DFT results

rev-vdW-DF2 gives MoO2Br2 (Cc) a V/N of 23 Å^3/atom.
r²SCAN predicts that NbNaO₃ (Amm2, no. 38) has a theoretical direct band gap of 3.433 eV. In experiments on NbNaO3 (Pbcm), the smallest direct gap is 4.45 eV (295 K, spectroscopic ellipsometry).
GGA-PBEsol predicts that NbHfP₂ (P-6m2, no. 187) has a V/N of 17 Å^3/atom.
GGA-PBE gives Co₃Cu (Cmmm, no. 65) (at the lattice parameters of IrCo₃) an average nearest-neighbour interatomic distance of 2.561 angstrom and a mean bond length between the Cu site and its 12 nearest neighbours of 2.570 angstrom.
PBE+D3(BJ) predicts that Cd₂SbCl (R3m, no. 160) has a bulk modulus B of 26 GPa.
GGA-PBE gives AlAuO₃ (C2/c, no. 15) (at the lattice parameters of AuGaO₃) an average nearest-neighbour interatomic distance of 1.972 angstrom and a mean bond length between the Al site and its 4 nearest neighbours of 1.934 angstrom.
HSEsol predicts that ordered PbSe₀.₈₇₅Te₀.₁₂₅ (C2/m, no. 12) (under biaxial strain of -2% in the (100) plane) has a theoretical electronic band gap of 0.4 eV.
LDA gives Be₃Cd₃S₅Se (P3m1, no. 156) ([0001] axis strained uniaxially by +2%) an average electron effective mass of 0.20 m0.
GW (G0W0 from PBE) predicts that B3 AlP has a theoretical direct band gap of 4.204 eV. In the lab, AlP (F-43m) shows a smallest direct gap of 3.6 eV (298 K, at zone centre).
GGA-PBE predicts that PbGe (F-43m) has an electronic density of states near the Fermi level (within about 0.2 eV) of 0.199 states/eV per atom and a ⟨v_F⟩ of 7.962 10⁵ m/s.
GGA-PBEsol predicts that CuAu-type PtNi has a V/N of 13 Å^3/atom.
PET-OMAD-S (machine-learned potential) predicts that NbTaHf₂C₄ (Imm2, no. 44) has a ΔE_f of -0.9 eV/atom.